According to PBEsol, tetragonal MoRu$_{3}$Si$_{2}$ (#123) has a theoretical E$_{gap}$ of 0.0 eV.
At the HSE06 level, monoclinic Cs$_{2}$MgZnSTe$_{2}$ (#8) shows a theoretical smallest valence-to-conduction band gap at the same k-point of 2.987 eV.
According to HSE06+D3, trigonal ordered SiSe$_{0.5}$S$_{1.5}$ (#164) has a volume per atom of 19 Å³/atom.
At the MGGAC level, monoclinic Bi$_{3}$SbTe$_{4}$S$_{2}$ (#6) shows a m$_{e}$* of 0.15 mₑ.
At the PBEsol level, tetragonal Na$_{2}$Mg$_{2}$PAs (#99) shows a theoretical E$_{gap}$ of 1.3 eV.
According to MEAM (force field), cubic TiAl$_{3}$ has a volume per atom of 16 Å³/atom.
At the HSE06 level, TiRuRh2 (P4/mmm) shows an elastic Debye temperature θ$_{D}$ of 494.3 K.
According to r2SCAN, monoclinic K$_{4}$HClBr$_{2}$ (#10) (+2.25% biaxial strain in the (001) plane) (remark: without LO-TO splitting) has a highest Γ-point phonon frequency of 473 1/cm.
According to HSE06, orthorhombic ScHfZr$_{2}$ (#65) has a theoretical E$_{gap}$ of 0.0 eV.
At the LDA level, BeZn3S4 (P-43m) shows a static relative permittivity of 8.
At the HSE06 level, orthorhombic BaZnO$_{2}$ (#63) (+1% biaxial strain in the (010) plane) shows a theoretical E$_{gap}$ of 3.8 eV.
At the r2SCANh level, triclinic In$_{2}$AlGaSe$_{6}$ (#1) (at 2 GPa) shows a theoretical smallest valence-to-conduction band gap at the same k-point of 2.059 eV.
At the revTPSS level, trigonal BaLaNi$_{2}$Bi$_{2}$ (#164) shows a density of states within about 0.2 eV of the Fermi energy of 0.769 states/eV per atom.
According to vdW-DF-C09, triclinic CuC$_{2}$N$_{2}$S$_{2}$ (#2) (remark: doubtful: the cells may be in different spin or electronic states, so their differences needn't come from the stated change) has a maximum atom-resolved spin moment of 0.000 μ_B. Experiment gives CuC2N2S2 (P-1) an ordered moment of 0.3 μB (for Cu, at 1.4 K, by neutron diffraction, on a powder).
At the r2SCAN level, orthorhombic Pt$_{5}$Ag (#65) (on the lattice of Pt5Cu) shows a mean nearest-neighbour (NN) spacing of 2.731 angstrom and an average distance from the Ag site to its 12 nearest neighbors of 2.751 angstrom.
At the SCAN level, rhombohedral BePb$_{3}$S$_{2}$Te$_{2}$ (#160) shows a m$_{e}$* of 0.66 mₑ.